DFT (PBEsol) gives K3Zn2F7 in I4/mmm (+1.6% biaxial strain in the (100) plane) an ε(0) of 10.

DFT (PBEsol) gives ordered Sn0.5Ge0.25Si0.25O2 in C2/m, no. 12 an ε(0) of 14.

DFT (PBEsol) predicts that InYN2 in I4_1/amd, no. 141 (remark: doubtful: two programs disagree under PBEsol) has an ε(0) of 49.

DFT (PBEsol) gives Ra2MgF6 in I4/mmm (on the lattice of Ba2MgF6) an ε(0) of 10.

DFT (PBEsol) gives Ti4Pt4In2BiSb in I-4 (remark: doubtful) an ε(0) of 28.

r2SCAN meta-GGA predicts that K2CsBr3 in Immm, no. 71 (at 4 GPa) has an ε(0) of 4.

r2SCAN meta-GGA predicts that PbNaCsF6 in P312, no. 149 has an ε(0) of 5.

r2SCAN meta-GGA predicts that BiInF6 in R-3 has an ε(0) of 8.

DFT (PBEsol) gives Zn6MgSe7 in R3m, no. 160 an ε(0) of 10.

r2SCAN meta-GGA predicts that ScMgNO in Pmma, no. 51 has an ε(0) of 15.

DFT (PBEsol) predicts that KB3S5 in P1, no. 1 has an ε(0) of 7.

DFT (PBEsol) gives ordered Ba0.25Sr0.5Ca0.25Te in P2/m, no. 10 (+1% biaxial strain in the (100) plane, other dimensions held) an ε(0) of 13.

Experiment gives unstrained BiVO4 (C2/c) a static permittivity of 68 (ceramic, microwave frequency). r2SCAN meta-GGA gives tetragonal scheelite bismuth vanadate in I4_1/a, no. 88 (-1% uniaxial strain along [001]) an ε(0) of 68.

DFT (PBEsol) predicts that Ag3CsSe2 in P-3m1, no. 164 has an ε(0) of 7.

r2SCAN meta-GGA predicts that Ga2AlP2Sb in Cm, no. 8 (+1% biaxial strain in the (100) plane) (remark: doubtful) has an ε(0) of 12.

r2SCAN meta-GGA gives Pd2P4SO11 in P2, no. 3 an ε(0) of 5.

DFT (PBEsol) predicts that LiAg2Sc3O6 in C2/m has an ε(0) of 14.

DFT (PBEsol) predicts that NaO2Cl in C2/c (+1% uniaxial strain along [001]) has an ε(0) of 5.

DFT (PBEsol) predicts that RhNaCs2Cl6 in Fm-3m, no. 225 (remark: doubtful) has an ε(0) of 7.

Measurements on LaGaO3 (Pnma) find a static permittivity of 25 (single crystal). r2SCAN meta-GGA predicts that rhombohedral lanthanum gallate has an ε(0) of 31.

r2SCAN meta-GGA predicts that KSc2F7 in Cmmm has an ε(0) of 9.

In the lab, unstrained CaSiO3 (wollastonite, P-1) shows a static permittivity of 6.6 (ceramic, at 1 MHz). DFT-LDA gives cubic calcium metasilicate perovskite in Pm-3m, no. 221 (+1% uniaxial strain along [001]) an ε(0) of 21.

r2SCAN+D3(BJ)-ATM gives SnIn2MgN4 in I-42m, no. 121 (remark: doubtful) an ε(0) of 11.

DFT (PBEsol) gives ordered In0.75Al0.25P0.75As0.25 in R3m, no. 160 (on the lattice of In3AlP3Sb) (remark: doubtful) an ε(0) of 15.

DFT (PBEsol) gives LuSb2O4Cl in P4/mmm, no. 123 an ε(0) of 35.

DFT (PBEsol) predicts that tricalcium silicate in P-43m, no. 215 (on the lattice of Ca3GeO5) has an ε(0) of 15.

r2SCAN meta-GGA gives ordered AlP0.2As0.2Sb0.6 in Imm2, no. 44 (at 2 GPa) (remark: doubtful) an ε(0) of 11.

r2SCAN meta-GGA gives SnHgNa2S4 in I-4, no. 82 an ε(0) of 10.

DFT (PBEsol) gives Ba6S5Te in C2/m, no. 12 (+6.75% shear strain between [001] and [010]) an ε(0) of 17.

DFT (PBEsol) predicts that Al2Ca3Te6 in R3, no. 146 (-3% biaxial strain in the (0001) plane, other dimensions held) (remark: doubtful) has an ε(0) of 13.

r2SCAN meta-GGA gives AuLa2LiO2Te2 in P-4m2, no. 115 (-0.75% biaxial strain in the (001) plane) an ε(0) of 20.

r2SCAN meta-GGA predicts that orthorhombic ZnSiN2 in Pna21 (-0.5% biaxial strain in the (001) plane) has an ε(0) of 9.